{"compound": "Ca2CoWO6", "space_group": "P21/c", "system": "spins ferromagnetic", "method": "GGA-PBEsol", "net magnetic moment [μB/atom]": 0.30}
{"compound": "2H-CuGaO2", "space_group": "P63/mmc", "method": "PET-MAD-S 1.6 (machine-learned potential)", "volume [Å³/atom]": 10.9, "lab value": "CuGaO2 (R-3m): volume = 11.32 Å³/atom (diffraction)"}